According to r2SCAN, SnGe2(110) (Imma) (8.0 Å thick hydrogen-passivated film) has an ionization potential of 4.92 eV.
At the LDA+U level, Sr2V2O7(110) (C2/m) (5.9 Å thin film) shows an ionization potential of 6.14 eV.
At the optPBE-vdW level, the (11-20) surface of CsCaSbCl6 (P312) (14.0 Å film) shows an ionization potential of 6.88 eV.
At the PBEsol level, Ga2PSb(010) (Cm) (8.2 Å thin film) shows an ionization potential of 4.91 eV.
According to LDA, a 2D form of Zr2S3Se (C2/m) (2 monolayers) has an ionization potential of 6.22 eV. Experimentally, ZrS1.5Se0.5 (alloy, P-3m1) has an ionisation energy of 6.74 eV ((001) face, photoemission threshold).
According to PBEsol, CaPtAs(110) (Pmc21) (7.8 Å thin film) has an ionization potential of 3.44 eV.
According to PBEsol+D3, MgCu2GeSe4(100) (I-42m) (11.4 Å thin film) has an ionization potential of 5.63 eV.
At the PBEsol level, CaSnTeO6(11-20) (P312) (7.9 Å thin film) shows an ionization potential of 6.93 eV.